Computed values

rock-salt CaO | MS2 | B0: 114 GPa; vs measured: bulk modulus 111 GPa (lime, 298 K, isothermal)
α-Li2IrO3 | HSE06+D3 | cell volume per atom: 8.6 A^3/atom
rock-salt LiI | HSE06+D3 | theoretical energy band gap: 5.31 eV; vs measured: band gap 6.1 eV (rock salt, mostly low-temperature values)
monoclinic KClO3 (P21/m) | RPBE | cell volume per atom: 21.3 A^3/atom; vs measured: volume 17.05 Å³/atom (diffraction)
Be2(BO3)(OH) (Pbca) | r2SCAN+D4 | enthalpy of formation: -2.57 eV atom⁻¹
theta-CuAl2 (I4/mcm) | AM05 | unit-cell edge length a: 6.020 Å | lattice parameter c: 4.776 Å; vs measured: a = 6.07, c = 4.87 Å (θ)
AlB2-type MgB2 (P6/mmm) | B3LYP | unit-cell edge length a: 3.077 Å | lattice parameter c: 3.514 Å; vs measured: a = 3.085, c = 3.522 Å (hexagonal AlB2-type, 300 K, single-crystal x-ray diffraction)
PtS (P42/mmc) | AM05 | theoretical Eg^dir: 0.53 eV; vs measured: band gap 0.64 eV (tetragonal, B17, polycrystal, thermal gap, p-type)
Li2CdGeS4 (Pmn21) | DFT (r2SCAN) | cell volume per atom: 21.3 A^3/atom; vs measured: volume 21.10 Å³/atom (296 K, diffraction)
CuP2 (P21/c), geometry: r2SCAN | DD-RSH-CAM with spin-orbit coupling | theoretical Eg^dir: 1.39 eV
B2 ScAl (Pm-3m) | DFT (r2SCAN) | cell volume per atom: 19.1 A^3/atom
D0a NbNi3 | PBE0 | unit-cell edge length a: 4.219 Å | unit-cell parameter b: 5.025 Å | lattice parameter c: 4.502 Å; vs measured: a = 4.26, b = 5.116, c = 4.565 Å (diffraction, on the paper's own axes)